First-principles data

| Formula | Symmetry | System | Method | Remark | Result | expt. |
|---|---|---|---|---|---|---|
| ZnBe3Te4 | R3m | neutral Zn vacancy | r2SCAN+rVV10 | - | net magnetic moment of the vacancy supercell relative to the pristine supercell 0.00 μ_B | - |
| Ca2Ge3O8(31-1) | C2/m, monoclinic | - | r2SCAN meta-GGA | - | surface energy per unit area 0.8 J/m^2 | - |
| Ti2OsO6 | Pmma | - | r2SCAN meta-GGA | - | V/N 11 A^3/atom | - |
| La3BiO3(31-2) | C2/m, monoclinic | - | r2SCAN meta-GGA | - | surface energy per unit area 0.6 J/m^2 | - |
| NiAs-type BaO | P63/mmc | - | DFT (PBEsol) | - | bulk modulus K 76 GPa | BaO (6-coordinated, Fm-3m): bulk modulus 66.2 GPa |
| YCu4P2 | P4_2/mnm, tetragonal | - | r2SCAN meta-GGA | - | V/N 14 A^3/atom | - |
| Ti5Os8Ge3 | Pm-3m | - | r2SCAN meta-GGA | - | bulk modulus K 274 GPa | - |
| HgSc2F6 | Fd-3m, cubic | - | r2SCAN+rVV10 | - | net magnetization 0.0 Bohr magnetons per atom | - |
| CuGa2O2(PO4) | C2/m, monoclinic | - | HSE06 hybrid DFT | - | V/N 19 A^3/atom | - |
| TiRhGe | Pnma, orthorhombic | - | r2SCAN meta-GGA | - | V/N 15 A^3/atom | - |
| Na8Zr18N27 | P-3m1, trigonal | - | r2SCAN meta-GGA | - | bulk modulus K 131 GPa | - |
| Y5Ta2O12 | C2/m, monoclinic | - | r2SCAN meta-GGA | - | shear modulus μ 74 GPa; Young's modulus E 192 GPa | - |
| La2SbN(001) | P4/nmm, tetragonal | - | r2SCAN+rVV10 | - | surface energy per unit area 0.5 J/m^2 | - |
| Zr3Ni2Zn | P4/mmm | - | r2SCAN meta-GGA | - | maximum local magnetic moment 0.48 μ_B; magnetisation μ0M 0.00 T; magnitude of the spin polarisation P at the Fermi energy 0.00 %; energy change from FM to the most stable non-FM ordering -5.5 meV per magnetic atom | - |
| Cd2Zn2Ti9N8 | P-3m1, trigonal | face: (0 1 6) | r2SCAN meta-GGA | - | contribution of {016} to the surface area of the equilibrium crystal shape (ECS) 43 % | - |
| β-VTeO4 | - | - | r2SCAN meta-GGA | the magnetic order is undecided | maximum local magnetic moment 0.69 μ_B; magnetisation μ0M 0.14 T; energy change from FM to the most stable non-FM ordering 0.0 meV per magnetic atom | - |
| NiO | I4/m, tetragonal | - | r2SCAN+U | - | net magnetization 0.0 Bohr magnetons per atom | - |
| Li2MgZr2N4 | R-3m, rhombohedral | neutral N monovacancy (V(N)) | r2SCAN with the RPA's correction | - | RPA-corrected nitrogen vacancy formation energy 4.01 eV | - |
| Bi2Se3 | P2_1/m, monoclinic | - | r2SCAN+rVV10 | - | V/N 29 A^3/atom | Bi2Se3 (R-3m): volume 28.38 Å³/atom (diffraction) |
| Ba35GeO36 | P3m1 | - | r2SCAN meta-GGA | - | shear modulus μ 25 GPa; Young's modulus E 68 GPa | - |
| In7GeCAs7S32(-111) | P1, triclinic | - | r2SCAN meta-GGA | - | surface energy per unit area 0.3 J/m^2 | - |
| TlAl7Cr7GeSb8O48 | C2, monoclinic | - | r2SCAN+U | - | mass density 5.84 g/cc; energy above the convex hull of competing phases 41 meV atom⁻¹ | - |
| CuMoO4-III | P-1, triclinic | - | HSE06 hybrid DFT | - | calculated Eg 3.3 eV | - |
| ZnAs2O4 | P4/mnc, tetragonal | - | r2SCAN+rVV10 | - | ΔHf -1.3 eV atom⁻¹ | - |
| CoNi | P-6m2, hexagonal | - | r2SCAN meta-GGA | - | V/N 11 A^3/atom | - |
| KCo2Al9 | P6/mmm, hexagonal | elements: metals | DFT (PBEsol) | - | minimum anti-site pair energy 3.36 eV | - |
| Y4GeS4(101) | C2/m, monoclinic | - | r2SCAN meta-GGA | - | surface energy per unit area 0.6 J/m^2 | - |
| TiBO3 | C2/c, monoclinic | - | r2SCAN+U | - | V/N 9 A^3/atom | TiBO3 (R-3c): volume 9.42 Å³/atom (diffraction) |
| Ac2Th2O7 | Fd-3m | - | HSE06 hybrid DFT | - | calculated Eg 3.9 eV | - |
| Ag2PbZnS4(102) | I-4, tetragonal | - | r2SCAN+rVV10 | - | surface energy per unit area 0.6 J/m^2 | - |
| Ta6FeIr | Pm-3 | (100) surface | r2SCAN meta-GGA | - | surface energy per unit area 3.0 J/m^2 | - |
| ScHf3N4 | Pm-3m, cubic | - | DFT-LDA | - | ΔHf -2.2 eV atom⁻¹ | - |